Simulation summary

DFT-PBE predicts that Zn substituting for Ge (next to 1 Ge, 4 Si and 5 W) in W3MoGe3Si5 (Cm) (16.7% Zn) has a density of states within about 0.4 eV of the Fermi energy of 0.266 states/eV per atom. DFT-PBE predicts that a 2D sheet of Bi2 S1 Sb2 Se1 Te4 (remark: doubtful) has an E_vac − E_CBM of 4.90 eV. PET-OMat-S (machine-learned potential) gives the (0001) surface plane of alpha-titanium (P6_3/mmc, no. 194) (11.5-Å-thick slab) an E_surf of 1.72 J m⁻². Experiment gives Ti (P63/mmc) a mean surface energy of 1.7 J/m². DFT (r2SCAN) gives a neutral H interstitial in ZrTa2C3 (P-3m1) (36-atom cell, from the pure elements) a ΔEf of 1.11 eV. DFT-PBE gives the (11-20) surface plane of As1 Ga1 In2 Sb2 (P3m1, no. 156) (6.7-Å-thick slab) an average nearest-neighbor distance of 2.672 Å, a slab thickness d between the centres of the outermost atoms of 5.301 Å and a smallest interatomic separation of 2.461 Å. BLYP gives the (100) surface plane of Li2 Mg1 (Cmcm, no. 63) (4.9-Å-thick slab) a vacuum work function of 1.85 eV. DFT (r2SCAN) predicts that ZrTiO4 (zirconium titanate) (Pnc2, no. 30) has a calculated maximum bandgap in the neighbourhood of the Fermi energy of 3.596 eV and a calculated occupied-unoccupied gap of 3.596 eV. Measurements on ZrTiO4 (alloy, Pbcn) find a band gap of 3.65 eV (diffuse reflectance at room temperature). DFT (r2SCAN) gives a neutral As interstitial in Nb2CAs MAX phase (P63/mmc) (32-atom cell) a maximum host-atom displacement Δr_max of 0.429 Å. DFT-PBEsol gives a Ti substitutional on W (TiW) in C4 Mo3 W1 (Imm2, no. 44) (on 1 of 4 sublattice sites) a ΔE_sub of 0.15 eV. DFT-PBE predicts that a (001)-oriented film of Au2 Pd1 (thickness ≈ 12 Å) has a calculated bandgap of 0.00 eV. PBE+D3(BJ) predicts that a 2D sheet of Bi1 Sb1 Se1 Te2 (R3m, no. 160) (1 layer thick) has a calculated Eg^dir of 1.040 eV. DFT-PBE predicts that W3Au5 (Im-3m) (remark: doubtful: the cell is unstable against strain in DFT) has an elastic stiffness c11 of 175.4 GPa, an elastic stiffness c12 of 222.3 GPa and an elastic stiffness c44 of 97.80 GPa. DFT (LDA) predicts that the (11-20) surface plane of C1 Hf1 N1 W1 (P3m1, no. 156) (8.9-Å-thick slab) (remark: doubtful: it includes the strain energy of another functional's geometry) has an E_surf of 3.41 J m⁻². DFT-PBE gives the (110) surface plane of dreyerite (bismuth vanadate) (7.8-Å-thick slab) a calculated bandgap of 2.16 eV. rev-vdW-DF2 gives a 2D sheet of Co1 Fe1 Se1 Te1 (Pmm2, no. 25) (1 layer thick) an enthalpy of formation of -0.09 eV/atom. r2SCAN+rVV10 gives a neutral Sb-on-Te antisite (SbTe) (site 2 of 5) in Bi1 Sb3 Se1 Te5 (Cm, no. 8) (30-atom host supercell, chemical potentials taken from the elemental phases) (remark: doubtful: it includes the strain energy of another functional's geometry) a ΔEf of 0.73 eV. DFT-PBE gives Ge3 Ni1 Pd2 Pt1 Si1 (Pm, no. 6) a mean atomic volume of 15.8 Å3/atom. DFT-PBEsol gives the (11-20) surface plane of Ga1 In2 Sb3 (P3m1, no. 156) (9.0-Å-thick slab) an E_surf of 0.44 J m⁻². DFT-PBE gives the (0001) surface of A-type Lu2O3 (P-3m1) (5.8 Å film) an E_surf of 0.75 J m⁻². HSE06@PBE predicts that ilmenite zinc metastannate has a calculated bandgap of 3.00 eV. Experiment gives it a band gap of 3.7 eV (powder, optical absorption). DFT-PBE predicts that P substituting for Te (site 1 of 3) in Cd5Hg2SeTe6 (Imm2) (1 in 12) has a calculated occupied-unoccupied gap of 0.000 eV. DFT (r2SCAN) predicts that a Br substitutional on Te (BrTe) (10-fold site) in In4 Pb1 Te3 (I4/mcm, no. 140) (8.33% Br-doped) has a cell parameter a of 8.831 Å, a c-axis lattice parameter of 12.89 Å, an average bond length at the dopant site (10 nearest neighbors) of 3.548 Å and a lattice volume change on a per-atom basis of 0.084 %. DFT-PBE predicts that Al4 C1 (R-3m, no. 166) has a density of states within about 0.4 eV of the Fermi energy of 0.208 states/eV per atom. PBE+D3(BJ) predicts that a neutral Pt monovacancy (VPt) (site 1 of 3) in Pt3 S2 Se6 Sn1 (P3m1, no. 156) (36-atom host supercell, chemical potentials taken from the elemental phases) (remark: doubtful: it relaxed to a cell whose proportions differ from the given one's by over 8%) has a ΔEf of 3.38 eV. DFT-PBE gives the (0001) surface of Mn3Sn (P63/mmc) (6.5 Å film) a magnetic moment of 2.49 μ_B/atom. DFT-PBEsol gives the (110) surface plane of Ag1 Cu1 (P4/nmm, no. 129) (5.9-Å-thick slab) (remark: doubtful: the k-mesh, or the interpolation on it, may be too coarse) a vacuum work function of 4.65 eV. HSE06@PBE gives the (100) surface plane of Ag2 Al1 As2 Ga1 I2 (C2, no. 5) (9.2-Å-thick slab) an E_vac − E_CBM of 4.08 eV. DFT-PBEsol gives rock salt lanthanum antimonide a density of states within about 0.4 eV of the Fermi energy of 0.183 states/eV per atom. HSE06@PBE predicts that the (11-20) surface plane of Cs2SnF6 (cesium hexafluorostannate) (P-3m1, no. 164) (6.3-Å-thick slab) has a calculated Eg^dir of 7.705 eV. DFT-PBEsol predicts that AlInPAs (Cm) (remark: doubtful) has a mean high-frequency relative permittivity of 10.42 and a n_avg (long-wavelength limit, mean over directions) of 3.229. RPBE gives the (010) surface plane of Al1 As3 Ga1 In1 (Imm2, no. 44) (8.3-Å-thick slab) a calculated bandgap of 1.13 eV. DFT (LDA) predicts that Al substituting for Ge (site 1 of 2) in GeSi2N4 (Pm) (1 in 4) (remark: doubtful: it includes the strain energy of another functional's geometry) has a ΔE_sub of -1.00 eV.